Within r2SCAN+rVV10, monoclinic Mg2C3(010) surface (space group C2/m) (t_film = 7.0 Å) is found to have an IP of 4.24 eV.

Within HSE06, Se substituting for Te in a sheet of GeTe (6.25% Se) (remark: doubtful) is found to have an IP of 5.82 eV.

Within PBEsol, orthorhombic BaSO4(001) surface (space group Pnma) (t_film = 7.1 Å) is found to have an IP of 6.80 eV.

rhombohedral MgCu2Se2(11-20) surface (space group R-3m) (t_film = 7.8 Å) was studied in HSE06, where its IP equals 5.59 eV.

Within PBEsol, rhombohedral LiF2H(10-10) surface (space group R-3m) (t_film = 4.3 Å) is found to have an IP of 7.17 eV.

Within N12-SX, hexagonal YAlCO(11-20) surface (space group P63mc) (t_film = 3.4 Å) is found to have an IP of 3.73 eV.

monoclinic BaPdO3(010) surface (space group C2/m) (t_film = 11.3 Å) was studied in HSE06, where its IP equals 5.95 eV.

monoclinic Ga3PAs2(010) surface (space group Cc) (t_film = 11.8 Å) was studied in PBEsol, where its IP equals 5.01 eV.

Within PBEsol, the (100) surface of CsLiMgS2 (space group I-4m2) (8.3 Å film) is found to have an IP of 5.13 eV.

Within LDA, the (100) surface of BeZnS2 (space group Pna21) (9.3 Å film) is found to have an IP of 6.41 eV.

orthorhombic Cd4ZnSe2Te3(010) surface (space group Imm2) (t_film = 8.8 Å) was studied in BEEF-vdW, where its IP equals 5.56 eV.

tetragonal Tl2HgSnTe4(100) surface (space group I-42m) (t_film = 8.4 Å) was studied in optB88-vdW, where its IP equals 5.39 eV.

Within HSE06, tetragonal Sr2AlBiO6(100) surface (space group I4/m) (t_film = 5.6 Å) is found to have an IP of 6.03 eV.

Within vdW-DF3-opt2, alpha-V2O5(100) surface (space group Pmmn) (t_film = 5.3 Å) is found to have an IP of 8.47 eV.

tetragonal SrLa2S2F4(100) surface (space group I4/mmm) (t_film = 6.0 Å) was studied in MS0, where its IP equals 4.61 eV.

Within sX-LDA, trigonal GaAl3AsSb3(11-20) surface (space group P3m1) (t_film = 6.4 Å) is found to have an IP of 5.52 eV.

Within r²SCAN, monoclinic YWN3(001) surface (space group C2/c) (t_film = 8.7 Å) is found to have an IP of 5.70 eV.

Within HSEsol, rhombohedral In3Al2N4As(11-20) surface (space group R3m) (t_film = 7.0 Å) is found to have an IP of 5.29 eV.

Experimentally, SnSe (orthorhombic (GeS-type, Pnma)) has an ionisation energy of 4.92 eV ((100) face, XPS secondary cut-off). The (001) surface of rock-salt SnSe (space group Fm-3m) (14.9 Å film) was studied in MS1, where its IP equals 3.92 eV.

Within r²SCAN, orthorhombic TiSnS4(110) surface (space group Imma) (t_film = 10.0 Å) is found to have an IP of 6.50 eV.

A two-dimensional crystal of monoclinic HfZr3S8 (space group P2/m) (1L) was studied in PBEsol, where its IP equals 6.47 eV.

Within r²SCAN, orthorhombic Cu2GeSTe2(100) surface (space group Imm2) (t_film = 4.2 Å) is found to have an IP of 4.85 eV.

orthorhombic MgCdZn3Te5(100) surface (space group Imm2) (t_film = 8.8 Å) was studied in LDA, where its IP equals 5.50 eV.

Within HISS, tetragonal BeCN2(100) surface (space group I-4m2) (t_film = 14.8 Å) is found to have an IP of 7.33 eV.